According to DFT-r2SCAN, Mg7S3Te4 [R3m] has a formation energy per atom of -1.24 eV atom⁻¹.
At the DD-r2SCANH level, N [Immm] (at 6 GPa) shows a calculated direct band gap of 12.61 eV. Experiment gives N2 (Pa-3) an optical gap of 8.5 eV (film, 6 K, VUV absorption).
At the DFT-PBEsol level, AlGa4BN6 [P3m1] (remark: doubtful: the cell is unstable against strain in DFT) shows a bulk elastic modulus of 205 GPa.
According to DFT-r2SCAN, IrBa2O4 [I4/mmm] (-1% biaxial strain in the (001) plane) has an out-of-plane strain ε_⊥ for the (001) orientation of 0.629 %.
At the N12 level, InZnPS [R3m] (remark: doubtful) shows an average ε_∞ of 7.461 and an orientationally averaged refractive index in the long-wavelength limit of 2.731.
According to PET-OMat-S (machine-learned potential), GaCuPtSc [F-43m] has a formation energy per atom of -0.69 eV atom⁻¹.
According to PET-OMat-S (machine-learned potential), TaTiRu2 [P4/mmm] has a lowest ω_opt(Γ) (< 0 if imaginary) of 129.6 cm^-1.
According to SevenNet-0 (machine-learned potential), PtRu9 [P-6m2] has a bulk elastic modulus of 285 GPa.